First-principles data

ordered In0.75Ga0.25Te0.5Se0.5 [P3m1, trigonal] was studied in r²SCAN+D3(BJ), where its unit-cell parameter a equals 4.104 Å, its unit-cell parameter c equals 17.23 Å, its density equals 5.466 g cm⁻³, its average nearest-neighbour interatomic distance equals 2.684 Å, its minimum distance from Te to its nearest neighbors equals 2.795 Å and its distance from tellurium to the furthest atom in its first coordination sphere equals 2.797 Å. ZnHgSeTe [R3m] was studied in DFT (PBEsol), where its unit-cell parameter a equals 4.291 Å, its unit-cell parameter c equals 21.34 Å, its density equals 6.920 g cm⁻³, its average nearest-neighbour interatomic distance equals 2.593 Å, its minimum distance from Zn to its nearest neighbors equals 2.560 Å and its distance from zinc to the furthest atom in its first coordination sphere equals 2.626 Å. ordered NiGe0.5Si0.5 [P21/m, monoclinic] (ε_[010] = +2%, uniaxial) was studied in DFT (PBE), where its unit-cell parameter a equals 5.256 Å, its b-axis length equals 3.473 Å, its unit-cell parameter c equals 5.714 Å, its density equals 6.944 g cm⁻³, its average nearest-neighbour interatomic distance equals 2.318 Å and its minimum distance from Si to its nearest neighbors equals 2.286 Å. An ultrathin sheet of ordered MnPS1.5Te1.5 was studied in DFT (PBEsol), where its unit-cell parameter a equals 6.303 Å, its average nearest-neighbour interatomic distance equals 2.300 Å, its thickness excluding van der Waals radii equals 3.279 Å, its minimum distance from Mn to its nearest neighbors equals 2.498 Å and its distance from manganese to the furthest atom in its first coordination sphere equals 2.808 Å. Within DFT (PBEsol), Rb2ScAgCl6 [P4/mmm] is found to have a unit-cell parameter a of 7.356 Å, a unit-cell parameter c of 5.024 Å, a density of 3.277 g cm⁻³, an average nearest-neighbour interatomic distance of 2.696 Å, a minimum distance from Rb to its nearest neighbors of 3.620 Å and a distance from rubidium to the furthest atom in its first coordination sphere of 3.678 Å. CuAl3 [R-3m] was studied in DFT (PBEsol), where its unit-cell parameter a equals 2.807 Å, its unit-cell parameter c equals 26.04 Å, its density equals 4.050 g cm⁻³ and its average nearest-neighbour interatomic distance equals 2.632 Å. shandite Ni3Pb2S2 (+1% biaxial strain parallel to (0001)) was studied in r2SCAN meta-GGA, where its unit-cell parameter a equals 5.688 Å, its unit-cell parameter c equals 13.49 Å, its density equals 8.629 g cm⁻³, its average nearest-neighbour interatomic distance equals 2.351 Å, its minimum distance from S to its nearest neighbors equals 2.165 Å and its distance from sulfur to the furthest atom in its first coordination sphere equals 2.165 Å. Experimentally, unstrained Ni3Pb2S2 (shandite (β), R-3m) has a density of 8.867 g/cm³ (298 K, X-ray density). Experimentally, unstrained Ni3Pb2S2 (β, shandite, R-3m) has a = 5.576, c = 13.658 Å (298 K, natural specimen, X-ray diffraction). Within DFT (PBEsol), W3Cu2Al4 [C222, orthorhombic] is found to have a unit-cell parameter a of 4.742 Å, a b-axis length of 8.063 Å, a unit-cell parameter c of 6.775 Å, a density of 10.08 g cm⁻³ and an average nearest-neighbour interatomic distance of 2.588 Å. Within DFT (PBE), Ca2N [R-3m] (at 1.5 GPa) is found to have a unit-cell parameter a of 3.574 Å, a unit-cell parameter c of 18.82 Å, a density of 2.254 g cm⁻³, an average nearest-neighbour interatomic distance of 2.414 Å, a minimum distance from Ca to its nearest neighbors of 2.414 Å and a distance from calcium to the furthest atom in its first coordination sphere of 2.414 Å. Experiment gives Ca2N (R-3m) at ambient pressure a = 3.62 Å. Within PBE+U, GdAuAl [Pnma, orthorhombic] is found to have a unit-cell parameter a of 7.318 Å, a b-axis length of 4.516 Å and a unit-cell parameter c of 7.816 Å. Pb2TiSnO6 [P4mm, tetragonal] (+1% biaxial strain parallel to (001)) was studied in DFT (PBEsol), where its unit-cell parameter a equals 4.029 Å, its unit-cell parameter c equals 8.059 Å, its density equals 8.594 g cm⁻³, its average nearest-neighbour interatomic distance equals 2.087 Å, its minimum distance from O to its nearest neighbors equals 1.828 Å and its distance from oxygen to the furthest atom in its first coordination sphere equals 2.052 Å. Within DFT (PBEsol), CSi9 [I-4m2, tetragonal] is found to have a unit-cell parameter a of 3.682 Å, a unit-cell parameter c of 26.21 Å, a density of 2.474 g cm⁻³ and an average nearest-neighbour interatomic distance of 2.240 Å. Within r²SCAN+D3(BJ), Hf2ZrTaSe8 [P2/m, monoclinic] (ε_[010] = -0.5%, uniaxial) is found to have a unit-cell parameter a of 6.396 Å, a b-axis length of 3.660 Å, a unit-cell parameter c of 12.41 Å, a density of 7.208 g cm⁻³, an average nearest-neighbour interatomic distance of 2.636 Å and a minimum distance from Ta to its nearest neighbors of 2.611 Å. stage-1 RbC8 (ε_[010] = -1.5%, uniaxial) was studied in r2SCAN meta-GGA, where its unit-cell parameter a equals 4.968 Å, its b-axis length equals 8.455 Å, its unit-cell parameter c equals 22.59 Å, its density equals 2.541 g cm⁻³, its average nearest-neighbour interatomic distance equals 1.605 Å and its minimum distance from Rb to its nearest neighbors equals 3.156 Å. Experiment gives RbC8 (Fddd) a = 4.95, c = 22.78 Å (on the paper's own axes). Within DFT (PBE), Cr3SnN [R-3m, rhombohedral] is found to have a unit-cell parameter a of 5.593 Å, a unit-cell parameter c of 6.865 Å, a density of 7.734 g cm⁻³, an average nearest-neighbour interatomic distance of 2.142 Å, a minimum distance from Cr to its nearest neighbors of 1.979 Å and a distance from chromium to the furthest atom in its first coordination sphere of 1.979 Å. Within DFT (PBEsol), Pt is found to have a unit-cell parameter a of 3.917 Å, a density of 21.57 g cm⁻³ and an average nearest-neighbour interatomic distance of 2.769 Å. In the lab, it shows a = 3.923 Å (face-centered cubic) and a density of 21.4 g/cm³ (fcc, 293 K). BaCo2As4 [Fddd, orthorhombic] was studied in DFT (PBE), where its unit-cell parameter a equals 5.748 Å, its b-axis length equals 9.943 Å and its unit-cell parameter c equals 20.92 Å. Within DFT (PBE), Ga2ScN3 [P63mc] (+1.6% uniaxial strain along [11-20]) is found to have a unit-cell parameter a of 3.318 Å, a unit-cell parameter c of 15.95 Å, a density of 4.896 g cm⁻³, an average nearest-neighbour interatomic distance of 1.993 Å, a minimum distance from Ga to its nearest neighbors of 1.966 Å and a distance from gallium to the furthest atom in its first coordination sphere of 2.023 Å. Within DFT (PBEsol), ZrMoO5 [Pm, monoclinic] (+2% biaxial strain parallel to (010)) is found to have a unit-cell parameter a of 4.000 Å, a b-axis length of 3.748 Å, a unit-cell parameter c of 6.606 Å, a density of 4.519 g cm⁻³, an average nearest-neighbour interatomic distance of 1.884 Å and a minimum distance from O to its nearest neighbors of 1.769 Å. AlB2N3 [C2/m, monoclinic] (under 0.5 GPa) was studied in r²SCAN+rVV10, where its unit-cell parameter a equals 13.42 Å, its b-axis length equals 2.650 Å, its unit-cell parameter c equals 8.284 Å, its density equals 2.467 g cm⁻³, its average nearest-neighbour interatomic distance equals 1.492 Å and its minimum distance from N to its nearest neighbors equals 1.418 Å. K3LiMn2F8 [P-3m1] was studied in PBE+U, where its unit-cell parameter a equals 5.920 Å and its unit-cell parameter c equals 7.703 Å. Mg2CdFeO4 [P4/mmm, tetragonal] (under 2.5 GPa) was studied in DFT (PBEsol), where its unit-cell parameter a equals 3.970 Å, its unit-cell parameter c equals 5.768 Å, its density equals 5.130 g cm⁻³, its average nearest-neighbour interatomic distance equals 2.102 Å, its minimum distance from Mg to its nearest neighbors equals 2.452 Å and its distance from magnesium to the furthest atom in its first coordination sphere equals 2.455 Å. Within r2SCAN meta-GGA, Ga2PAs [P3m1] (P3m1 order with 17% unlike pairs) is found to have a unit-cell parameter a of 3.930 Å, a unit-cell parameter c of 19.25 Å, a density of 4.747 g cm⁻³ and an average nearest-neighbour interatomic distance of 2.390 Å. Within DFT (PBE), CuRu2P2I2 [F-43m, cubic] (ε_[111] = -0.5%, uniaxial) is found to have a unit-cell parameter a of 10.62 Å, a density of 6.454 g cm⁻³, an average nearest-neighbour interatomic distance of 2.370 Å, a minimum distance from P to its nearest neighbors of 2.312 Å and a distance from phosphorus to the furthest atom in its first coordination sphere of 2.425 Å.